Simulation summary

monoclinic Sr2CoWO6 (No. 12) was studied in r²SCAN+U, where its energy of formation equals -2.6 eV/atom.
Within r²SCAN+rVV10, cubic Pb7SnTe8 (No. 225) is found to have a lowest optical vibration of 17 cm⁻¹ and a highest vibration at Γ, with the longitudinal shift of 120 cm⁻¹.
tetragonal ZrMoN (No. 129) (wavelength: 555, thickness: 200) was studied in GGA-PBEsol, where its yellowness b* equals -9, its chroma C* equals 9, its share of sunlight that a flat surface absorbs equals 46 %, its transmittance of daylight through a film 200 nm thick equals 0.00 %, its width of the hyperbolic range of photon energy equals 0.00 eV and its contrast of the reflectance between polarisations at 555 nm equals 3 points.
Within r²SCAN+rVV10, trigonal SrAs2O6 (No. 162) is found to have a volume of 12 Å³/atom.
B2 W0.5Mo0.5 was studied in r²SCAN, where its net moment equals 0.0 μB/atom.
Within r²SCAN, tetragonal TaMoN (No. 129) is found to have a plasma energy in r2SCAN of 5.53 eV, a resistivity at 300 K of a square wire 8 nm wide in r2SCAN of 23.9 μΩ cm, a phonon-limited resistivity at 77 K by Ziman's formula in r2SCAN of 1.71 μΩ cm, a Drude lifetime of the electrons at 300 K in r2SCAN of 12.9 fs, a rise of the phonon-limited resistivity with temperature at 300 K in r2SCAN of 0.386 % per K and a ratio of the highest to the lowest resistivity by direction of 7.36.
Within r²SCAN, tetragonal Nd2Mn3CuGe4 (No. 115) is found to have a shear modulus of 57 GPa and a Young's modulus of 140 GPa.
Within r²SCAN, monoclinic Ca2Cu6As5 (No. 12) is found to have a volume of 17 Å³/atom.
pyrochlore Er2V2O7 was studied in r²SCAN (remark: 4f moments left out), where its largest atomic moment equals 0.83 μB, its magnetisation equals 0.19 T, its size of the spin polarisation at Fermi level equals 100 % and its lead of parallel spins over the best other order equals 10 meV per magnetic atom.
rhombohedral SnP2Se6 (No. 146) was studied in PBEsol, with HSE06's band energies, where its momentum relaxation time of holes equals 13 fs, its hole mobility from full matrix elements, along the best axis equals 34 cm²/(V s), its size of the Seebeck coefficient with 10¹⁸ holes per cm³, by that model equals 580 μV/K, its holes' density-of-states mass on HSE06's bands equals 3.02 mₑ, its weighted hole mobility, the mobility times the density-of-states mass to the power 3/2 equals 120 cm²/(V s) and its hole mobility in the basal plane, where the crystal is tetragonal, trigonal or hexagonal equals 34 cm²/(V s).
tetragonal ordered Mg0.5Hg0.5SiP2 (No. 82) (wavelength: 1550) was studied in HSE06 with independent particles, at 1550 nm, where its refractive index at 1550 nm, if that lies below the direct gap, on HSE06's bands equals 2.98 and its birefringence at 1550 nm, if that lies below the direct gap, on HSE06's bands equals 0.057.
Within phonons alone in r²SCAN, at 300 K, tetragonal Ta4CoAs (No. 97) is found to have a mean free path of electrons at 300 K in r2SCAN of 6.6 nm.
Within r²SCAN+rVV10, InGa3Se4 (P63mc) is found to have a lattice thermal conductivity in its best direction at 300 K by the Boltzmann equation in r2SCAN of 16.53 W/(m K).
Within r²SCAN, Cd4ZnSe5 (I-4) is found to have a density of 5.50 g/cm³, an energy above competing phases of 4 meV/atom and a cohesive energy of 2.62 eV/atom.
hexagonal CaCu2Al3 (No. 191) was studied in phonons alone in PBEsol, at 300 K, where its mean free path of electrons at 300 K equals 16.9 nm.
Within HSE, triclinic CdSnGeAsP (No. 1) is found to have a calculated least direct gap of 0.56 eV.
Within r²SCAN+rVV10, monoclinic Sc2Si2O7 (No. 14) is found to have a shear modulus of 81 GPa and a Young's modulus of 210 GPa. Experiment gives Sc2Si2O7 (beta (type C), C2/m) a Young's modulus of 229 GPa (ceramic, 300 K, nanoindentation).
Within r²SCAN, cubic WFeSi (No. 216) is found to have a net moment of 0.0 μB/atom.
cubic ordered Hf0.25Ti0.75C (No. 221) was studied in r²SCAN, where its width of the hyperbolic range of photon energy equals 0.00 eV, its chroma C* equals 1, its lightness L* equals 73.8, its redness a* equals 0.00, its yellowness b* equals 1 and its least plasma energy over polarisations equals 3.43 eV.
Within r²SCAN, chalcopyrite CuBSe2 is found to have an electronic permittivity by r2SCAN of 8.83.
trigonal La2Al7 (No. 164) was studied in r²SCAN with the coupling to phonons, where its Sommerfeld coefficient γ in r2SCAN, with any correction for spin-orbit coupling equals 11.53 mJ/(mol K²).
LaPt6B2 (R-3m) was studied in r²SCAN, where its net moment equals 0.0 μB/atom.
The (111) surface plane of monoclinic SrGa4O7 (No. 15) was studied in r²SCAN, where its ionization energy equals 5.8 eV.
Within r²SCAN, rhombohedral Sc4ZnGa3 (No. 166) is found to have a bulk modulus of 84 GPa.